Simulation summary

crystal	symmetry	case	functional	remark	theoretical band-gap energy [eV]	measured
trigonal ordered Sn0.25Si0.75	P3m1	-	DFT (LDA)	-	0.00	-
AlB2-type niobium diboride	P6/mmm	+2.4% biaxial strain in the (0001) plane, other dimensions held	vdW-DF-cx	-	0.00	unstrained NbB2 (P6/mmm): band gap = 0 eV (a metal, no gap)
tetragonal Cs2NaLaCl6 (cesium sodium lanthanum chloride)	P4/mmm	at 6 GPa	DFT-PBEsol	-	3.77	-
trigonal AlAs3Ga2	P3m1	-	HSE03	-	1.49	-
tetragonal Li2O6PbW	P4/m	-	DFT-PBEsol	-	0.21	-
triclinic Al2GaInP3Sb	P1	-	hybrid DFT (HSE06)	-	1.47	-
greenockite (cadmium sulphide)	-	+2.25% shear strain between [0001] and [1-100]	HSE06@PBE	-	2.10	unstrained CdS (P63mc): band gap = 2.42 eV (bulk)
orthorhombic ordered SnS1.5Se0.5	Pmc2_1	-	r²SCAN+rVV10	-	0.97	-
orthorhombic GaIn2P3	Imm2	-	GW (G0W0 from PBE)	-	1.66	-
monoclinic Li2Pd7Pt7	Cm	+1.6% biaxial strain in the (010) plane	DFT-PBE	-	0.00	-
C (carbon)	-	two-dimensional (2D) nanosheet, +3% uniaxial strain along a shortest lattice vector	DFT-PBE	-	0.00	-
zinc-blende ZnS	F-43m	-1% uniaxial strain along [111]	HSE06@PBE	-	3.37	unstrained ZnS (β, F-43m): band gap = 3.54 eV (300 K)
LiCaSb	P4/nmm	+1% biaxial strain in the (001) plane	hybrid DFT (HSE06)	-	1.48	-
monoclinic Al3GaIn3P7	Cm	on the lattice of In3GaAl3As7	PBE+D3	-	0.59	-
rhombohedral BiSSbTe2	R3m	-	hybrid DFT (HSE06)	-	0.38	-
trigonal AlAs3Ga3Sb	P3m1	+2.4% biaxial strain in the (10-10) plane, other dimensions held	hybrid DFT (HSE06)	doubtful: the step to a band edge, which was taken from another method's bands, may not hold here	0.00	-
monoclinic MnS2Zn	Cm	-0.75% biaxial strain in the (001) plane	DFT-PBEsol	-	1.13	-
orthorhombic AsBrCaMg	Pmm2	-	GW (G0W0 from LDA)	-	1.75	-
monoclinic Bi3SbSe3Te3	Cm	+3% biaxial strain in the (001) plane	DFT (LDA)	doubtful: the gap is so narrow that the bands may be crossed or inverted	0.04	-
rutile (titania)	-	-1.2% biaxial strain in the (001) plane	HSE03	-	3.12	unstrained TiO2 (rutile, P42/mnm): band gap = 3.05 eV (approximate)
cubic NiPtSi	F-43m	+3% biaxial strain in the (110) plane, other dimensions held	vdW-DF2	-	0.00	unstrained NiPtSi (P-62m): band gap = 0 eV (metallic, no gap)
double perovskite Br6Cs2CuIn	-	at 1.5 GPa	DFT-PBE	-	0.00	-
rhombohedral MgO6Sn2Zn	R3	at 6 GPa	GLLB-SC	-	4.41	-
monoclinic GeN8Si2Sn3	Pm	+1.6% biaxial strain in the (010) plane, other dimensions held	PBE0@PBE	-	2.82	-
InAlN2	P3m1	-	GLLB-SC	-	1.90	Al0.5In0.5N (alloy, wurtzite, P63mc): optical gap = 2.56 eV (film, sputtered on sapphire, degenerate n-type 10^20-10^21 cm-3, Burstein-Moss shifted)
hexagonal MoS2Te2W	P-6m2	-	PBE+D3(BJ)	-	0.00	-
tetragonal ordered Ge0.5Si0.5O2	I-4	-2% biaxial strain in the (001) plane	optB88-vdW	-	4.50	-
orthorhombic Al3B3N5P	Amm2	-	PBE+D3(BJ)	-	0.00	-
monoclinic Al2N4ScY	P2/m	-1.5% biaxial strain in the (001) plane	optB88-vdW	-	0.67	-
tetragonal AsO8PV2	I-4	-	PBEsol+U	-	2.46	-
cubic CsLiO6Ta2	Fm-3m	-	LAK	-	2.71	-
hexagonal CoFe	P-6m2	on the lattice of TiCo	vdW-DF-C09	-	0.00	unstrained CoFe (phase not stated): band gap = 0 eV (metallic, no gap)